Computed values

* half-Heusler DyNiSb, based on the r2SCAN crystal structure: r²SCAN's gap plus its shift to 300 K, by r²SCAN's harmonic phonons, and in part a learned potential's expansion of a structure that it relaxed and DFT didn't (remark: 4f levels left out) theoretical bandgap 0.3 eV; vs lab value: band gap 0.13 eV (quoted experiment)
* scheelite SrWO$_4$: r2SCAN meta-GGA cell volume per atom 15 A^3/atom
* MnPS$_3$ (#12): DFT (PBE) spin contribution to the Mn magnetic moment 4.18 μ_B; vs lab value: ordered moment 4.43 μB (for Mn, by neutron diffraction)
* Ag2Nb(S2)(P2S6) (Pnma): rVV10 lattice parameter along the a axis 12.225 angstrom, length of lattice vector b 26.992 angstrom, c lattice constant 6.857 angstrom; vs lab value: a = 12.219, b = 26.372, c = 6.752 Å (diffraction, on the paper's own axes)
* ZnS2 (Pa-3): DFT (PBE) lattice parameter along the a axis 6.001 angstrom; vs lab value: a = 5.954 Å (pyrite, synthesized under high pressure)
* Na$_2$Ti$_3$O$_7$ (#11): rev-vdW-DF2 E$_{form}$ -2.9 eV atom⁻¹; vs lab value: formation enthalpy -3489.5 kJ/mol (298 K)
* eulytine-type Bi$_4$Ge$_3$O$_{12}$, based on the r2SCAN crystal structure: G₀W₀@HSE06 theoretical min. direct gap 6.04 eV; vs lab value: band gap 4.1 eV (eulytite, 298 K, approximate value)
* delafossite CuFeO$_2$: RPBE spin contribution to the Fe magnetic moment 3.68 μ_B; vs lab value: ordered moment 4.4 μB (for Fe, by neutron diffraction)
* 1:2 ordered perovskite Ba$_3$MgTa$_2$O$_9$: r²SCAN+D4 static k value 27; vs lab value: static permittivity 25 (polycrystal, microwave permittivity)
* Ba2V4Te3O18 (C2/c): DFT (PBEsol) lattice parameter along the a axis 19.983 angstrom, length of lattice vector b 5.577 angstrom, c lattice constant 14.662 angstrom, ∠(a, c) 99.20 degrees
* TbN (Fm-3m): rev-vdW-DF2 stiffness matrix element C33 355 GPa, stiffness matrix element C44 119 GPa, stiffness matrix element C66 119 GPa
* thiospinel CuV$_2$S$_4$: DFT-LDA theoretical bandgap 0.0 eV; vs lab value: band gap 0 eV (spinel, a metal, no gap)
* Gd$_2$O$_3$ (#206): HSEsol theoretical bandgap 5.1 eV; vs lab value: band gap 5.5 eV
* NaCl-type LaTe: revPBE+D3 lattice parameter along the a axis 6.373 angstrom; vs lab value: a = 6.436 Å (diffraction)
* rock salt KCl (#225): HSE06+D3 bulk modulus K 21 GPa; vs lab value: bulk modulus 18.1 GPa (295 K, Voigt-Reuss-Hill average of measured elastic constants)
* UAs$_2$ (#129): r²SCAN+D4 lattice parameter along the a axis 3.973 angstrom, c lattice constant 8.214 angstrom; vs lab value: a = 3.962, c = 8.134 Å